Simulation summary

Formula, Space group, Method, Remark, Result, measured
ordered Ta0.5Nb0.5P, "Imm2, #44", GGA-PBE, doubtful, arithmetic mean of the Voigt and Reuss shear moduli 109.8 GPa; VRH Young's modulus 277.9 GPa; νH 0.265; polycrystalline longitudinal elastic wave velocity vl 6.270 km/s; shear sound speed (polycrystalline) 3.545 km/s; θD^el 466.3 K, -
NiRhAsBi, "P3m1, #156", PET-OMat-S (machine-learned potential), -, arithmetic mean of the Voigt and Reuss shear moduli 22.06 GPa; VRH Young's modulus 62.19 GPa; stiffness matrix element C11 141.1 GPa; stiffness matrix element C12 94.85 GPa; stiffness matrix element C13 104.9 GPa; stiffness matrix element C33 138.7 GPa, -
HfNb2O6, "C222, #21", MACE-MPA-0 (machine-learned potential), -, arithmetic mean of the Voigt and Reuss shear moduli 10.20 GPa; VRH Young's modulus 28.65 GPa, -
fcc Ir, -, GFN1-xTB (tight binding), -, arithmetic mean of the Voigt and Reuss shear moduli 107.4 GPa; VRH Young's modulus 276.0 GPa; stiffness matrix element C11 351.4 GPa; stiffness matrix element C12 144.6 GPa; stiffness matrix element C44 110.2 GPa; νH 0.285, "shear modulus = 209 GPa (fcc), Young's modulus = 517 GPa (fcc, 293 K, static), C11 = 580 GPa (fcc, 298 K), C12 = 242 GPa (single crystal, 300 K), C44 = 270 GPa (0 K), Poisson's ratio = 0.26 (fcc, 293 K)"
Hf4MoN5, "R-3m, #166", MACE-MPA-0 (machine-learned potential), -, arithmetic mean of the Voigt and Reuss shear moduli 111.6 GPa; VRH Young's modulus 294.3 GPa; stiffness matrix element C11 420.3 GPa; stiffness matrix element C12 201.5 GPa; stiffness matrix element C13 207.5 GPa; stiffness matrix element C33 367.5 GPa, -
Cd2ZnS2Se, "P3m1, #156", Stillinger-Weber (force field), -, arithmetic mean of the Voigt and Reuss shear moduli 36.19 GPa; VRH Young's modulus 92.70 GPa; stiffness matrix element C11 123.2 GPa; stiffness matrix element C12 44.90 GPa; stiffness matrix element C13 42.80 GPa; stiffness matrix element C33 126.6 GPa, -
Ti2GeO6, "C2, #5", GGA-PBEsol, -, arithmetic mean of the Voigt and Reuss shear moduli 12.30 GPa; VRH Young's modulus 25.73 GPa; νH 0.046; polycrystalline longitudinal elastic wave velocity vl 3.010 km/s; shear sound speed (polycrystalline) 2.077 km/s; θD^el 261.1 K, -
BaInBO3F2, "P-62c, #190", r2SCAN meta-GGA, -, arithmetic mean of the Voigt and Reuss shear moduli 33.17 GPa; VRH Young's modulus 86.07 GPa; stiffness matrix element C11 138.4 GPa; stiffness matrix element C12 82.37 GPa; stiffness matrix element C13 33.84 GPa, -